First-principles data

| Formula | Space group | System | Method | Remark | Result | experiment |
|---|---|---|---|---|---|---|
| Sr4Au4As3P | Imm2 | -1.5% biaxial strain in the (001) plane, other dimensions held | r²SCAN | - | computed minimum direct band gap 0.471 eV | - |
| ordered Ba0.25Sr0.75O | Pm-3m, no. 221 | biaxial ε_∥ = +1%, (001) plane | TASK | - | computed minimum direct band gap 3.876 eV | - |
| O6 Pb1 Ra1 Se1 | P312, no. 149 | cell parameters taken from RaPbTeO6 | GGA-PBEsol | - | computed minimum direct band gap 1.104 eV | - |
| double perovskite LiBa2O6I | - | - | r²SCAN | - | computed minimum direct band gap 3.070 eV | - |
| monoclinic Ga2O3 | - | biaxial ε_∥ = -1.2%, (100) plane | B3PW91 | - | computed minimum direct band gap 4.491 eV | unstrained Ga2O3 (β, C2/m): smallest direct gap 4.9 eV (ARPES) |
| Al2 As1 B1 P2 | P3m1, no. 156 | - | MVS | - | computed minimum direct band gap 1.147 eV | - |
| Au2 Cd1 Si1 Te4 | I-42m, no. 121 | - | r2SCANh | - | computed minimum direct band gap 0.402 eV | - |
| LiCu2SbS4 | I-42m | - | GGA-PBEsol | doubtful: the gap is so narrow that the bands may be crossed or inverted | computed minimum direct band gap 0.087 eV | - |
| potassium sodium antimonide K2NaSb | F-43m, no. 216 | - | HSE | - | computed minimum direct band gap 1.339 eV | - |
| ZnIn2S2Se2 | P1 | at 2 GPa | r2SCAN+SOC | - | computed minimum direct band gap 1.693 eV | - |
| beryllium cadmium selenide Be2Cd3Se5 | R3m, no. 160 | cell parameters taken from Be2Zn3Se5 | TASK | - | computed minimum direct band gap 2.676 eV | - |
| strontium lead chloride SrPbCl4 | P4/mmm, no. 123 | - | HSE | - | computed minimum direct band gap 5.008 eV | - |
| As1 Cs5 Cu1 Sb1 | R3m, no. 160 | - | ωB97X | - | computed minimum direct band gap 5.536 eV | - |
| Br1 Cl4 I1 Rb2 Se1 | I4mm, no. 107 | - | r²SCAN | - | computed minimum direct band gap 2.291 eV | - |
| F6 Sb1 Tl1 | R-3m, no. 166 | - | MS0 | - | computed minimum direct band gap 4.833 eV | - |
| GaBrI2 | Cm | on the lattice of AlBrI2 | HSE06+D3 | - | computed minimum direct band gap 2.815 eV | - |
| ordered Cd0.2Hg0.4Zn0.4S | R3m, no. 160 | - | DSH | - | computed minimum direct band gap 1.818 eV | - |
| Bi2 O1 S2 | P4/nmm, no. 129 | - | DFT-LDA | - | computed minimum direct band gap 0.769 eV | band gap 0.99 eV (tetragonal layered, CeOBiS2 type, powder, diffuse reflectance) |
| Rb2AuAs | Cmcm | on the lattice of Cs2AuAs | evGW0@r2SCAN | - | computed minimum direct band gap 1.687 eV | - |
| potassium copper chloride KCuCl2 | R-3m, no. 166 | (0001)-plane biaxial strain: +2%, cell clamped out of plane | HSE | - | computed minimum direct band gap 5.019 eV | - |
| stannite Cu2ZnSnS4 | - | - | r2SCAN+SOC | - | computed minimum direct band gap 0.319 eV | - |
| Ag2 B1 O4 Sc1 | I-4, no. 82 | cell parameters taken from Ag2AlBO4 | vdW-DF3-opt2 | - | computed minimum direct band gap 1.297 eV | - |
| As1 Bi1 Mg2 Sr1 | P3m1, no. 156 | - | HSE | - | computed minimum direct band gap 1.102 eV | - |
| Be1 Ge2 P1 Sb3 Zn1 | P1, no. 1 | - | HSE | - | computed minimum direct band gap 1.031 eV; directionally averaged hole effective mass (harmonic mean) 0.142 m0 | - |
| Ga2Se2Te | I41md | +1% uniaxial strain along [001], other dimensions held | AM05 | - | computed minimum direct band gap 1.700 eV | - |
| Ge2Y2S5 | P-3m1 | - | BEEF-vdW | - | computed minimum direct band gap 1.206 eV | - |
| chalcopyrite CuAlS2 | I-42d | at 8 GPa | DFT-LDA | - | computed minimum direct band gap 1.848 eV | CuAlS2 (chalcopyrite, I-42d) at ambient pressure: band gap 3.49 eV (direct) |
| Al4BAs3Sb2 | Cm | - | GW (G0W0 from HSE06) | - | computed minimum direct band gap 1.608 eV | - |
| ordered K0.5Rb1.5PtH2 | P-4m2, no. 115 | under uniaxial strain of -2.4% in the [100] direction | ωB97X | - | computed minimum direct band gap 6.861 eV | - |
| lanthanum silver cadmium antimonide LaAgCdSb2 | P3m1, no. 156 | - | HSE | - | computed minimum direct band gap 1.006 eV | - |
| Br6 K2 Te1 | I4/m, no. 87 | cell parameters taken from Rb2TeBr6 | B3PW91 | - | computed minimum direct band gap 3.600 eV | - |
| thallium gallium aluminum phosphide TlGa3Al2P6 | P3m1, no. 156 | - | HLE17 | - | computed minimum direct band gap 1.047 eV | - |